Computed values

## cubic aluminum arsenide
DFT-r2SCAN results
harmonic average of the effective mass of holes over crystal directions: 0.268 m_e

## β-brass (CuZn) in Pm-3m
MACE-MPA-0 (machine-learned potential) results
isotropic shear modulus μ (Hill approximation): 33.88 GPa
Young's modulus (Voigt–Reuss–Hill average): 92.33 GPa
elastic stiffness constant C11: 120.7 GPa
elastic stiffness constant C12: 107.4 GPa
elastic stiffness constant C44: 83.71 GPa
ν_H: 0.362
experiment: shear modulus 36.9 GPa (298 K, Hill average of single-crystal elastic constants, ultrasonic), C11 129 GPa (B2, single crystal, 298 K), C12 110 GPa (B2, single crystal, 298 K), C44 82.4 GPa (experiment), Poisson's ratio 0.356 (298 K, adiabatic, Hill average of single-crystal elastic constants, ultrasonic); CuZn (bcc): Young's modulus 98.067 GPa (polycrystal)

## tetragonal lithium cyanamide in No. 139, uniaxial [001] strain of +2%
DFT-PBEsol results
mean atomic volume: 11.7 Å³/atom
experiment: unstrained Li2CN2 (I4/mmm): volume 11.78 Å³/atom (diffraction)

## rhombohedral aluminum carbide, uniaxially strained by +2.4% along [0001], zero transverse strain
DFT-r2SCAN results
E_strained − E_unstrained: 7.488 meV per atom
applied uniaxial stress (σ > 0 for tension): 8.689 GPa